compound; symmetry; method; cell volume per atom [A^3/atom]; expt.
Cu3P; P-3m1; r2SCAN meta-GGA; 12.4; volume 13.03 Å³/atom (diffraction)
Ba2GeSe; Cmcm; r2SCAN+rVV10; 34.9; -
AgAuSr; C2/m; r2SCAN meta-GGA; 25.0; -
Ca3Co4P4; I-43m; r2SCAN meta-GGA; 15.4; -
C16H16Cl4N2O6U; P-1; r2SCAN+rVV10; 11.7; volume 12.55 Å³/atom (298 K, diffraction)
Br8NpTlZn2; R-3; r2SCAN+rVV10; 31.3; -
CaSn2Te4; Cmcm; r2SCAN+rVV10; 32.1; -
B3F12La; P63/m; r2SCAN meta-GGA; 13.2; -
Ba2InWO6; I4/mmm; r2SCAN+U; 14.2; -
Cu4NiPt4; I4/mmm; r2SCAN meta-GGA; 13.2; -
Mo5W4Zr; P4/mmm; r2SCAN meta-GGA; 16.3; -
AlMn4Ni15; P4/mmm; r2SCAN meta-GGA; 11.1; -
GeIrLa; P63/mmc; r2SCAN meta-GGA; 22.5; -
Li2CuNbS4; Pmn21; r2SCAN meta-GGA; 20.6; -
Li4Np3Se8Y; R-3m; r2SCAN meta-GGA; 24.4; -
AgZr4S8; F-43m; r2SCAN meta-GGA; 23.1; -
KO5PSn; Pna21; r2SCAN meta-GGA; 14.6; -
Sc2Si2Zn; C2/m; r2SCAN meta-GGA; 17.1; -
Mg2O8Pt3; C2/m; r2SCAN meta-GGA; 11.6; -
SrY; P4/nmm; r2SCAN meta-GGA; 43.5; -
Cs3F6Ru; C2/m; r2SCAN meta-GGA; 21.6; -
AgF6PbSc; P-31c; r2SCAN meta-GGA; 16.6; -
AsGe4Th5; I4/m; r2SCAN meta-GGA; 28.1; -
In2ScSn; P4/mmm; r2SCAN meta-GGA; 23.2; -